DFT results

crystal & symmetry & case & experiment & functional & result \\
\hline
Pa$_3$Co$_3$Sb$_4$ & I$\bar{4}$3d & - & - & DFT (r2SCAN) & average sound velocity v$_m$ 2.80 km/s; longitudinal sound velocity along the fastest direction 4.76 km/s; minimum sound velocity over all directions 2.37 km/s; characteristic acoustic impedance of the polycrystalline material 50.9 MRayl; κ$_{min}$ (Cahill, 300 K) 0.67 W m-1 K-1 \\
HfZrO$_4$ (hafnium zirconate) & P2$_1$ & - & - & r2SCAN, of the electrons alone, at long wavelengths & index of refraction (n) 2.207; birefringence δ 0.059 \\
post-perovskite CaRhO$_3$ & - & - & - & DFT (PBEsol) & maximum magnetic moment on an individual atom 0.40 μB; saturation magnetic polarisation J$_s$ 0.00 T; abs(P(E$_F$)) 0.0 %; magnetic energy difference ΔE = E$_{other}$ − E$_{FM}$ (lowest-energy other order) -4 meV per magnetic atom \\
TlPb3Se3F & P3m1 & - & - & r2SCAN+rVV10 & ΔH$_f$ -0.9 eV atom⁻¹ \\
BaMgCdAs$_2$ & P3m1 & - & - & DFT (r2SCAN) & magnetization M 0.0 μB/atom \\
LiLuC & F$\bar{4}$3m & start: r²SCAN & - & GW (G₀W₀@r2SCAN) & calculated VBM–CBM gap 1.4 eV \\
BPS$_4$ (boron thiophosphate) & I222 & - & - & DFT (LDA) & absorption length at 30.4 nm (TDDFT) 235.6 nm; absorption length at 58.4 nm (TDDFT) 15.1 nm; reflectance at a wavelength of 30.4 nm from time-dependent density functional theory 0.27 %; reflectance at a wavelength of 58.4 nm from time-dependent density functional theory 11.6 %; ratio of the absorption depth at 30.4 nm to that at 58.4 nm 15.6 \\
SrAuAl & P2$_1$3 & - & - & linear response in PBEsol & electron-phonon coupling strength 0.22 \\
TlS (thallium monosulfide) & R$\bar{3}$m & - & - & r2SCAN+rVV10 & magnetization M 0.0 μB/atom \\
MgAl$_2$Se$_4$ & R$\bar{3}$m & - & - & DFT (r2SCAN) & ε$_∞$ 5.07; lowest optical phonon frequency ω$_{opt}$(Γ) 39 cm^-1; maximum phonon frequency ω$_{max}$ at Γ (with NAC) 477 cm^-1 \\
LuNbN$_2$ & P6$_3$/mmc & - & - & DFT (r2SCAN) & volume per atom 12 Å³ per atom \\
K$_2$MgPb$_6$ & P$\bar{3}$m1 & - & - & DFT (r2SCAN) & density ρ 7.47 g cm⁻³; decomposition energy (negative if stable) 18 meV atom⁻¹; energy of cohesion 2.47 eV atom⁻¹; DOS(E$_F$) 0.38 per eV per atom \\
TaTe$_3$ & P2$_1$/m & - & - & optB86b-vdW & density ρ 8.46 g cm⁻³; decomposition energy (negative if stable) 60 meV atom⁻¹; DOS(E$_F$) 0.32 per eV per atom \\
delafossite CuGaO2 & R-3m & - & CuGaO2 (Pna21): band gap = 1.47 eV (powder, diffuse reflectance absorption edge) & evGW0 from PBE & minimum direct band gap (evGW0) 3.38 eV \\
Li$_2$Si$_3$B$_2$O$_{10}$ & C2 & - & - & DFT (r2SCAN) & strongest IR line intensity at 770–1250 cm⁻¹ normalized to the sum over the entire spectrum 9 %; IR intensity of the strongest mode between 770 and 1250 cm⁻¹ 1189 km/mol per formula unit; integrated infrared intensity per unit volume over the 770–1250 cm⁻¹ region 60.74 km/mol per Å³ \\
Ti$_2$N (dititanium nitride) & P$\bar{3}$m1 & - & Ti2N (P42/mnm): density = 4.91 g/cm³ (X-ray density) & DFT (r2SCAN) & density ρ 4.93 g cm⁻³; energy of cohesion 6.15 eV atom⁻¹; DOS(E$_F$) 0.754 per eV per atom \\
Bi2S2IBr & Pmm2 & - & - & HSE06+D3 & calculated direct band gap 1.88 eV; density ρ 6.14 g cm⁻³; decomposition energy (negative if stable) 79 meV atom⁻¹ \\
Hf2In5 & P4/mbm & - & - & DFT (r2SCAN) & volume per atom 23 Å³ per atom \\
BiF$_5$ (bismuth(V) fluoride) & I4/m & - & - & DFT (r2SCAN) & hole effective mass in the heaviest direction 23.68 m_0; energy separation between the highest and second-highest valence bands at the VBM k-point 0.26 eV; minimum energy separation to the next conduction band for states near the CBM 5.00 eV; smallest energy separation to the next band among states near the valence band maximum 0.10 eV; heavier-carrier mean m* 16.29 m_0; ⟨m*⟩(heavier carrier)/⟨m*⟩(lighter carrier) 15.26 \\
CrP (chromium(III) phosphide) & Pnma & - & - & DFT (r2SCAN) & magnetization M 0.0 μB/atom \\
Li$_2$Pb$_2$Te$_3$ & P$\bar{3}$m1 & - & - & hybrid DFT (HSE06) & calculated direct band gap 1.72 eV \\
ZrMoP & P$\bar{6}$2m & - & - & a learned potential, Reuss's bound at 300 K, on a structure that the potential relaxed and DFT didn't & K$_R$ (300 K, MLIP) 205.2 GPa \\
LiAu$_8$ & I4/mmm & - & - & DFT (r2SCAN) & magnetization M 0.0 μB/atom \\
BaO (baria) & R3m & - & - & DFT (r2SCAN) & volume per atom 21 Å³ per atom \\
Lu$_2$ScNiC$_4$ & Immm & - & - & DFT (r2SCAN) & volume per atom 12 Å³ per atom \\
Mg$_2$Pt & Pnma & - & - & DFT (r2SCAN) & width of the photon-energy interval showing hyperbolic behaviour 0.00 eV; CIE 1976 a,b chroma 11; L* colour parameter 90; a* -1; b* 11; lowest principal plasma energy 5.73 eV \\
YNi$_2$Ge$_2$ & I4/mmm & - & - & r2SCAN+rVV10 & solar absorptance of a flat surface 44 %; negative of the ratio of the real to the imaginary part of the permittivity at 633 nm 0.00; reflectance at 633 nm 41 % \\
CaPt$_3$Si$_2$ & P6/mmm & - & - & DFT (r2SCAN) & volume per atom 17 Å³ per atom \\
In$_3$Te$_4$Cl & Cm & - & - & r2SCAN+rVV10 & static dielectric constant 12 \\
Li5Au8Sn3 & Pm-3m & - & - & DFT (PBEsol) & calculated VBM–CBM gap 0.0 eV \\
GeSb2Se4 & R-3m & - & - & r2SCAN+rVV10 & largest effective mass of either carrier type along any direction 0.43 m_0 \\
HfZrS & P$\bar{3}$m1 & - & - & DFT (r2SCAN) & density ρ 8.39 g cm⁻³; energy of cohesion 6.20 eV atom⁻¹; DOS(E$_F$) 0.356 per eV per atom \\